Computed values

| Crystal | Space group | Case | Theory | Remark | Result | expt. |
|---|---|---|---|---|---|---|
| rhombohedral Ca₂Pd₃Ge | R3̄m | - | PBEsol | - | density of states N(E) averaged over approximately EF ± 0.2 eV 0.342 states/eV per atom; direction-averaged Drude plasma frequency 4.227 eV; free-carrier plasma energy in the ab plane 3.442 eV; ħω_p,c 5.469 eV; direction-averaged resistivity scaling figure of merit (ρ0λ) 19.20 10⁻¹⁶ Ω m²; product of resistivity and electron mean free path in the ab plane 26.50 10⁻¹⁶ Ω m² | - |
| orthorhombic LiAgCu | Imm2 | cell parameters taken from AuAgCu | SOGGA | doubtful | mean Fermi velocity ⟨vF⟩ 8.956 10⁵ m/s | - |
| hcp Fe | P6₃/mmc | +1.5% shear deformation between [0001] and [11̄00] | HSE06 | without LO-TO splitting | maximum zone-center phonon frequency (no LO-TO splitting) 343 cm⁻¹ | - |
| tetragonal Mg₃Au₂Ag | P4/mmm | cell parameters taken from Mg₃Ir₂Ag | AM05 | - | density of states N(E) averaged over approximately EF ± 0.2 eV 0.250 states/eV per atom | - |
| rhombohedral PtNi₃ | R3̄m | - | r2SCAN | - | a 5.122 Å; length of lattice vector c 6.283 Å; density 12.95 g/cc; average nearest-neighbor distance 2.561 Å; mean bond length at the Pt site for 12-fold coordination 2.562 Å | - |
| tetragonal BeSe | P4₂/mnm | [001] axis strained uniaxially by +1% | GFN1-xTB (tight binding) | - | minimum optical phonon frequency ω_min at the Γ point (imaginary modes negative) 56.48 cm⁻¹ | - |
| orthorhombic AlVO₄ | Cmcm | - | r2SCAN | - | density 3.652 g/cc; average nearest-neighbor distance 1.735 Å; a 5.497 Å; lattice parameter b 8.066 Å; length of lattice vector c 5.822 Å; average Al-site bond length (6 nearest neighbors) 1.916 Å | - |
| tetragonal Au₈Sn | I4/mmm | - | PBEsol | - | incompressibility 154 GPa | - |
| tetragonal Si₃C₂Ge | I4̄m2 | - | HSE06 | - | V/N 13.2 Å3/atom | - |
| tetragonal Zr₂PdSb₃ | P4̄m2 | under biaxial strain of +3% in the (001) plane | HSE06 | - | theoretical band gap 0.00 eV | - |
| tetragonal Sr₂CdO₃ | I4/mmm | - | r2SCAN | - | arithmetic mean of the Voigt and Reuss shear moduli 56.65 GPa; Hill-averaged Young's modulus 143.0 GPa; elastic stiffness coefficient c11 168.2 GPa; elastic stiffness coefficient c12 66.71 GPa; elastic stiffness coefficient c13 60.10 GPa | - |
| rhombohedral Sc₂InSe | R3m | - | HSE06 | - | minimum optical phonon frequency ω_min at the Γ point (imaginary modes negative) 81.48 cm⁻¹ | - |
| 2H delafossite InCuO₂ | - | - | PET-OMAD-S+D3(BJ) (machine-learned potential) | - | V/N 13.4 Å3/atom | InCuO2 (R-3m): volume 13.60 Å³/atom (diffraction) |
| tetragonal NiAg₂Si | I4/mmm | - | HSE06 | - | elastic stiffness coefficient c44 38.66 GPa | - |
| cubic Rb₂CdZnF₆ | Fm3̄m | - | r2SCAN | - | V/N 15.5 Å3/atom | - |
| tetragonal InAl₃As₄ | I4̄2m | - | PBE0 | - | V/N 24.1 Å3/atom | - |
| orthorhombic HfPb₂GeO₈ | Cmm2 | cell parameters taken from HfSn₂GeO₈ | evGW0@r2SCAN | - | theoretical band gap 2.21 eV | - |
| trigonal Hf₃PtS₃Se₅ | P3m1 | under biaxial strain of -2% in the (0001) plane | HISS+SOC | - | theoretical direct gap Eg,dir 1.701 eV | - |
| trigonal MgIr₂Sn₂ | P3̄m1 | under biaxial strain of +1.5% in the (112̄0) plane | PET-OMat-S (machine-learned potential) | - | minimum optical phonon frequency ω_min at the Γ point (imaginary modes negative) 67.46 cm⁻¹ | - |
| tetragonal BaScP | P4/nmm | - | r2SCAN | - | a 4.265 Å; length of lattice vector c 10.65 Å; density 3.656 g/cc; average nearest-neighbor distance 2.922 Å; mean bond length at the P site for 4-fold coordination 2.684 Å | - |
| tetragonal TiGeO₄ | I4̄m2 | -3.6% biaxial strain in (110), no Poisson relaxation | HISS | - | theoretical direct gap Eg,dir 5.344 eV; E(ε) − E(0) 46.02 meV per atom; ⟨σ∥⟩ (tension positive) -20.50 GPa | - |
| monoclinic Au₃NbSe₂STe | Cm | - | PBEsol | - | direction-averaged hole mass mh (harmonic mean) 0.375 m_e; arithmetic mean of the Voigt and Reuss shear moduli 19.67 GPa; Hill-averaged Young's modulus 50.12 GPa; Γ-point frequency of the computational cell's topmost phonon branch 372.9 cm⁻¹; formation energy referenced to the R3m phases of Au₃NbSe₃Te and Au₃NbS₃Te -2.218 meV per atom; isotropic Poisson ratio (VRH) 0.274 | - |
| trigonal ZnHgSeTe | P3m1 | under biaxial strain of +1.5% in the (001) plane | B1WC | - | theoretical band gap 0.28 eV | - |
| trigonal AlAsSnSe | P3m1 | - | HSE06+D3 | - | minimum optical phonon frequency ω_min at the Γ point (imaginary modes negative) 55.13 cm⁻¹ | - |